fcc Cu(110), 8.9 Å film by PBEsol+D3(BJ) -> calculated band gap 0.0 eV [experimental value: bulk Cu (Fm-3m): band gap = 0 eV (a metal, no gap)]
monoclinic Ti2CuAl3(010) (space group Cm), 3.8 Å film by r2SCAN -> calculated band gap 0.0 eV
LuNi2B2C (space group I4/mmm), (100) surface, 5.2 Å film by PBEsol -> calculated band gap 0.0 eV [experimental value: bulk LuNi2B2C (I4/mmm): band gap = 0 eV (a metal, no gap)]
trigonal InAl2N3 (space group P3m1) by PBE -> calculated band gap 1.1 eV
MgGeBr6 (space group R3) by PBEsol+D3(BJ) -> calculated band gap 1.3 eV
W2S3Se (space group P2/m), sheet, 1 layer by MS2 -> calculated band gap 1.9 eV
InCl (space group Cmcm) by PBEsol -> calculated band gap 1.1 eV
NbSiC2 (space group Cm) by PBE -> calculated band gap 0.0 eV
D03 Fe3Ga by LDA -> calculated band gap 0.0 eV
PbO, atomically thin sheet by HSE06 -> calculated band gap 3.5 eV
NiRu (space group P4/mmm), (110) surface, 10.9 Å film by PBEsol -> calculated band gap 0.0 eV
orthorhombic SrH2 by optB88-vdW -> calculated band gap 3.3 eV